| formula | symmetry | system | method | remark | result | expt. |
|---|---|---|---|---|---|---|
| CmPtAl | Pnma | - | DFT-r2SCAN | - | site magnetic moment (max.) 6.81 μ_B; magnetisation μ0M 0.00 T; magnitude of the spin polarisation of the Fermi-level density of states 0.0 %; energy of the lowest non-ferromagnetic order relative to the ferromagnetic state -6 meV per magnetic atom | - |
| Zn₄Cs₃Sb₅O₁₈ | C2 | - | r2SCAN+rVV10 | - | atomic volume 18 Å3/atom | - |
| Ta₃PdH₃ (tantalum palladium hydride) | Pmma | - | DFT-PBE | - | atomic volume 11 Å3/atom | - |
| NH₄SbCl₆ | C2/c | - | r2SCAN+D4 | - | net magnetization 0.0 μ_B/atom | - |
| Hg2Ni2OF6 | Fd-3m | - | r2SCAN+U+rVV10 | - | atomic volume 12 Å3/atom | volume = 12.51 Å³/atom (diffraction) |
| potassium dicyanamide | Amm2 | - | DFT-r2SCAN | - | ρ_calc 1.35 g cm⁻³; energy of cohesion 5.17 eV/atom | - |
| KSiBO₄ | P31c | - | DD-r2SCANH | - | minimum direct energy gap less the fundamental gap with the dielectric-dependent hybrid DD-r²SCANH 0.00 eV | - |
| SnO | Pca21 | - | DD-r2SCANH with spin-orbit coupling | - | theoretical VBM–CBM gap 2.7 eV | SnO (P4/nmm): band gap = 0.7 eV (indirect, approximate) |
| O3-TiNaO₂ | - | - | DFT-r2SCAN | - | ρ_calc 4.02 g cm⁻³; energy relative to the most stable decomposition products -5 meV atom⁻¹; energy of cohesion 5.56 eV/atom | - |
| Zr₁₃Co₁₄Pb₇Te₆ (zirconium cobalt lead telluride) | R3 | - | DFT-r2SCAN | - | theoretical VBM–CBM gap 0.9 eV | - |
| CdMnWI7 | C2 | - | r2SCAN+U+rVV10 | - | enthalpy of formation -0.5 eV/atom | - |
| BaPdB₂O₆ | R3̄ | - | DFT-r2SCAN | - | enthalpy of formation -2.1 eV/atom | - |
| Cs₂LaCuBr₆ (cesium lanthanum copper bromide) | Fm3̄m | - | DFT-HSE06 | - | theoretical minimum direct band gap 4.33 eV; ρ_calc 4.37 g cm⁻³; energy relative to the most stable decomposition products 54 meV atom⁻¹ | - |
| Cs₄Sn₃Br₁₂ (cesium tin bromide) | R3̄m | - | DFT-r2SCAN | - | clamped-ion permittivity ε∞ computed with the r2SCAN functional 7.71 | - |
| Ca₂YFe₂N₅ (calcium yttrium iron nitride) | Immm | - | DFT-r2SCAN | - | enthalpy of formation -0.8 eV/atom | - |
| RuRbBrF₅ | P2₁/m | transition: Néel | r2SCAN+rVV10 fit to orders | - | molecular-field Néel point (fit to ordered spin states) 253 K; Curie-Weiss temperature from energy mapping -374 K | - |
| K₃InAs₂ (potassium indium arsenide) | Ibam | - | DFT-HSE06 | - | theoretical minimum direct band gap 1.30 eV | - |
| NaPbBiCl₆ (sodium lead bismuth chloride) | P6̄ | - | r2SCAN+rVV10 | - | atomic volume 24 Å3/atom | - |
| Cs₂MgMnF₆ (cesium magnesium manganese fluoride) | Fm3̄m | - | r2SCAN+U | - | theoretical VBM–CBM gap 5.6 eV | - |
| Ti₂InB₂ (titanium indium boride) | P6̄m2 | - | DFT-PBE | - | enthalpy of formation -0.7 eV/atom | - |
| MoV₄BC₄ | Cmcm | non-spin-polarized | DFT-PBE | - | bulk modulus B 299 GPa | - |
| TiWBr₆ (titanium tungsten bromide) | P4₂/m | - | a study of an altermagnet's splitting in HSE06 (with r2SCAN+U+rVV10's k-mesh correction) | from a coarse k-mesh | average altermagnetic spin splitting (HSE06) 0.092 eV | - |
| SrRh2Sb2 | P4/nmm | no spin | DFT-PBE | - | enthalpy of formation -0.7 eV/atom | - |
| CsNbCl6 | P63mc | - | DFT-PBE | - | theoretical minimum direct band gap 2.38 eV | - |
| TbCuGe (terbium copper germanide) | P6̄m2 | - | DFT-r2SCAN | - | enthalpy of formation -0.7 eV/atom | - |
| Au₃Cs₃SbAs | P2₁/m | - | r2SCAN+rVV10 | - | ρ_calc 7.21 g cm⁻³; energy relative to the most stable decomposition products 3 meV atom⁻¹; energy of cohesion 3.02 eV/atom | - |
| BaNd₂ZnS₅ (barium neodymium zinc sulfide) | I4/mcm | - | DFT-r2SCAN | - | atomic volume 24 Å3/atom | volume = 23.24 Å³/atom (diffraction) |
| K-Na-Bi compound KNa₂Bi | Fm3̄m | - | DFT-PBE | - | atomic volume 32 Å3/atom | - |
| Pb5Ta2O8I4 | P1 | - | r2SCAN+rVV10 | - | energy relative to the most stable decomposition products 51 meV atom⁻¹ | - |
| CsRbTe | P4/nmm | - | DFT-PBE | - | atomic volume 52 Å3/atom | - |
| TaNCl | Pmmn | - | r2SCAN+rVV10 | - | enthalpy of formation -1.4 eV/atom | - |
| LiMnTe₂ (lithium manganese telluride) | P312 | - | DFT-r2SCAN | - | site magnetic moment (max.) 4.24 μ_B; magnetisation μ0M 0.49 T; magnitude of the spin polarisation of the Fermi-level density of states 93 %; energy of the lowest non-ferromagnetic order relative to the ferromagnetic state 57 meV per magnetic atom | - |